Computed values

* orthorhombic Ti2N2O in Cmc2_1, orthorhombic, -1.5% strain applied along the [100] axis: vdW-DF-cx computed smallest valence-to-conduction band gap at the same k-point 2.164 eV
* rhombohedral MgZnNBr in R3m, rhombohedral: r²SCAN+D3(BJ) computed smallest valence-to-conduction band gap at the same k-point 1.786 eV
* tetragonal NaBiTi2O6 in P4mm, tetragonal, at 4 gigapascals: HSEsol computed smallest valence-to-conduction band gap at the same k-point 3.983 eV [experimental value: Bi0.5Na0.5TiO3 (rhombohedral perovskite, R3c) at ambient pressure: band gap = 3.3 eV]
* GeBi2Te4, two-dimensional structure: HSE06@PBE computed smallest valence-to-conduction band gap at the same k-point 1.559 eV
* rhombohedral InGaAl2O6 in R3, rhombohedral: GW (G₀W₀@PBE) computed smallest valence-to-conduction band gap at the same k-point 4.978 eV
* tetragonal InY2AlN4 in P-4m2, tetragonal, +0.5% strain applied along the [100] axis: PBE computed smallest valence-to-conduction band gap at the same k-point 0.838 eV
* WMoO6 in P21: HSE06@PBE computed smallest valence-to-conduction band gap at the same k-point 3.071 eV
* monoclinic Ca2WMoO8 in C2, monoclinic, -3.6% strain applied along the [010] axis: optB88-vdW computed smallest valence-to-conduction band gap at the same k-point 3.174 eV
* GaAlBAs3 in P3m1, -0.8% biaxial strain in the (0001) plane: WC computed smallest valence-to-conduction band gap at the same k-point 0.173 eV
* cubic perovskite LaAlO3: r2SCAN computed smallest valence-to-conduction band gap at the same k-point 4.136 eV [experimental value: LaAlO3 (R-3c): band gap = 5.6 eV (single crystal, optical measurement)]
* CsCu2F3 in Cmcm: HSE03 computed smallest valence-to-conduction band gap at the same k-point 2.291 eV
* Mo2S3Se in P21/m: GW (G₀W₀@PBE) computed smallest valence-to-conduction band gap at the same k-point 1.615 eV
* tetragonal PbAl2HfO6 in I-42m, tetragonal: AM05 computed smallest valence-to-conduction band gap at the same k-point 3.360 eV
* rhombohedral HfTiO4 in R-3m, rhombohedral: GW (G₀W₀@PBE) computed smallest valence-to-conduction band gap at the same k-point 3.240 eV
* rhombohedral double perovskite Ba2BiTaO6: PBEsol computed smallest valence-to-conduction band gap at the same k-point 2.502 eV [experimental value: Ba2BiTaO6 (R-3): band gap = 3.2 eV (film, 40 nm, optical absorption)]
* monoclinic SnSi2O6 in C2, monoclinic: HSE06@PBE computed smallest valence-to-conduction band gap at the same k-point 5.498 eV
* trigonal Ga5Al3Te8 in P3m1, trigonal: PBE+D3(BJ) computed smallest valence-to-conduction band gap at the same k-point 0.836 eV
* tetragonal NaGaSe2 in I-42d, tetragonal: HSEsol computed smallest valence-to-conduction band gap at the same k-point 2.701 eV
* zinc-blende GeC, (001) biaxial strain, ε_∥ = +2%, ε_⊥ = 0: HSE06@PBE computed smallest valence-to-conduction band gap at the same k-point 4.035 eV
* galena (PbS) in Fm-3m, +0.75% biaxial strain in the (001) plane: GW (G₀W₀@PBE) computed smallest valence-to-conduction band gap at the same k-point 0.853 eV [experimental value: unstrained PbS (rocksalt, Fm-3m): smallest direct gap = 0.41 eV (300 K)]
* tetragonal LaScAl2O6 in I-42m, tetragonal: PBEsol0 computed smallest valence-to-conduction band gap at the same k-point 5.412 eV
* tetragonal CaMgF4 in P4/mmm, tetragonal, (100) biaxial strain, ε_∥ = +2%, ε_⊥ = 0: WC computed smallest valence-to-conduction band gap at the same k-point 6.017 eV
* GeSiS4 in I-4, +3.6% uniaxial strain along [110]: GW (G₀W₀@PBE) computed smallest valence-to-conduction band gap at the same k-point 4.020 eV
* rhombohedral NaLiClBr in R3m, rhombohedral: LAK computed smallest valence-to-conduction band gap at the same k-point 5.704 eV
* trigonal WMo3S6Se2 in P3m1, trigonal, biaxial ε_∥ = +1%, (0001) plane: LDA computed smallest valence-to-conduction band gap at the same k-point 0.892 eV
* TiSiC2 in P-4m2: r²SCAN+rVV10 computed smallest valence-to-conduction band gap at the same k-point 0.791 eV
* hexagonal NaS in P-62m, hexagonal, at 6 gigapascals: LDA computed smallest valence-to-conduction band gap at the same k-point 1.627 eV
* monoclinic WMo3S4Se4 in Pm, monoclinic, (001) biaxial strain, ε_∥ = -3%, ε_⊥ = 0: GFN1-xTB (tight binding) (remark: doubtful: it relaxed to a cell whose proportions differ from the given one's by over 8%) computed smallest valence-to-conduction band gap at the same k-point 1.274 eV
* cubic K2AgSbBr6 in Fm-3m, cubic, in the K2AgSbCl6 lattice: HSE06@PBE computed smallest valence-to-conduction band gap at the same k-point 2.617 eV
* NaLi7O4 in P-43m: PBE computed smallest valence-to-conduction band gap at the same k-point 4.444 eV
* alpha-NaVO3: r²SCANh computed smallest valence-to-conduction band gap at the same k-point 4.413 eV [experimental value: band gap = 3.1 eV (powder, 295 K, diffuse reflectance)]
* cinnabar-type HgO, biaxial ε_∥ = -1.5%, (0001) plane: GW (G₀W₀@PBE) computed smallest valence-to-conduction band gap at the same k-point 2.128 eV